[GGA-PBE] rhombohedral RbKSn8P6O24 (R3): ΔH_f = -1.96 eV/atom
[GGA-PBE] hexagonal iron(II) selenide, (10-10) surface plane, 13.3 Å thick film: WF = 5.08 eV [measured: FeSe (P4/nmm): work function = 5.05 eV (on the (001) face, by laser photoemission, on a cleaved crystal)]
[PW91] cesium hexabromoplatinate (Cs2PtBr6), (110)-cut slab, film thickness ~8 Å, plane indexed on the ordered lattice: ionization potential = 6.41 eV
[PBE+D3] hR6-calcium disilicide: electronic DOS in a window of about ±0.2 eV centered on the Fermi energy = 0.153 states/eV per atom